PET-MAD gives BaCdSb in C2/m (temperature: 1200) a mean CLTE, 300 K to 1200 K (MD, universal potential) of 24.6 ppm/°C and an α_max − α_min among the a, b and c axes (300 K to 1200 K, uMLIP-MD) of 18.6 ppm/°C.
r2SCAN meta-GGA gives Sr2ScTaO6 in P21/c an energy required to liberate one O2 molecule of 10.67 eV per molecule and a first-step weight loss due to O2 release of 8.0 %.
r2SCAN+rVV10 predicts that CsSbTeO6 in Imma has a total magnetic moment per atom of 0.00 μ_B/atom.
DFT (PBE) predicts that L12 HoAl3 has a cell volume per atom of 19.1 Å³ per atom. In the lab, HoAl3 (R-3m) shows a volume of 18.98 Å³/atom (diffraction).
r2SCAN+U gives ferric oxide in Cmc21 a total magnetic moment per atom of 0.00 μ_B/atom. Experiment gives Fe2O3 (maghemite) a saturation moment per atom of 0.476 μB (powder).
r2SCAN+rVV10 predicts that K3Pt4Ge2 in P-62m has an enthalpy of formation of -0.22 eV atom⁻¹.
r2SCAN meta-GGA predicts that Pt2Al3 in P-3m1 has a total magnetic moment per atom of 0.00 μ_B/atom.
r2SCAN+rVV10 predicts that PbGeTe2 in Cm has an enthalpy of formation of -0.24 eV atom⁻¹.
r2SCAN meta-GGA predicts that GdNi5 in F-43m has a ρ of 9.45 g/cm3, a signed distance to the hull of all other phases (positive above) of 135 meV/atom, an E_coh per atom of 4.69 eV atom⁻¹ and an electronic density of states at the Fermi level N(E_F) of 1.20 per eV per atom. Measurements on GdNi5 (CaCu5 type, P6/mmm) find a density of 9.07 g/cm³ (X-ray density from lattice constants).
PET-MAD corrected by r2SCAN predicts that Ba3Sc4O9 in R-3m (temperature: 1200) has a mean CLTE, 300 K to 1200 K (MD, DFT-corrected potential) of 13.3 ppm/°C and an abs(mean α_L) over 300–1200 K of 13.3 ppm/°C.
r2SCAN meta-GGA gives vanadium monoboride in Pnma (without spin polarization) a rigidity modulus of 251 GPa and an elastic modulus of 582 GPa.
r2SCAN meta-GGA gives potassium hydroxide in Cmc21 a bulk modulus of 30 GPa.
r2SCAN meta-GGA gives MoFe3GaAl in P4/nmm (remark: the magnetic order is undecided) a maximum on-site magnetic moment of 2.41 μ_B, a J_s of 0.00 T and a magnitude of the spin polarization at the Fermi level of 0.0 %.
r2SCAN meta-GGA gives Ba3Al2Si2 in Immm a ρ of 3.91 g/cm3, a signed distance to the hull of all other phases (positive above) of -20 meV/atom, an E_coh per atom of 3.69 eV atom⁻¹ and an electronic density of states at the Fermi level N(E_F) of 0.39 per eV per atom.
DFT (PBE) predicts that Li6BN3 in R-3c has a total magnetic moment per atom of 0.00 μ_B/atom.
r2SCAN meta-GGA predicts that SrLaCrTaO6 in P21 has a maximum on-site magnetic moment of 3.00 μ_B, a J_s of 0.00 T and an energy change from FM to the most stable non-FM ordering of -11 meV per magnetic atom.
HSE06+D3 gives niobium tetrabromide in C2/m a calculated smallest valence-to-conduction band separation at the same k-point of 1.79 eV, a ρ of 4.96 g/cm3 and a signed distance to the hull of all other phases (positive above) of -17 meV/atom. As measured, NbBr4 (phase not stated) has a density of 4.72 g/cm³.
r2SCAN+D4 gives Ir2TeBr5 in P-1 a ρ of 7.21 g/cm3.
HSE06 hybrid DFT predicts that Ag2PdBr3Cl3 in P31m has a calculated smallest valence-to-conduction band separation at the same k-point of 1.12 eV.
DFT (PBE) predicts that La2MgFeO6 in I4/m has a cell volume per atom of 11.7 Å³ per atom.
r2SCAN meta-GGA gives Gd2Pd2Sn in P4/mbm a cell volume per atom of 22.4 Å³ per atom.
r2SCAN meta-GGA gives LiCeMn4 in F222 a maximum on-site magnetic moment of 3.84 μ_B, a J_s of 0.00 T and a magnitude of the spin polarization at the Fermi level of 0.0 %.
r2SCAN meta-GGA predicts that Ba8PdP in P-6m2 has a cell volume per atom of 56.0 Å³ per atom.
r2SCAN+rVV10 predicts that NaCuPdBr6 in R3 has a cell volume per atom of 25.2 Å³ per atom.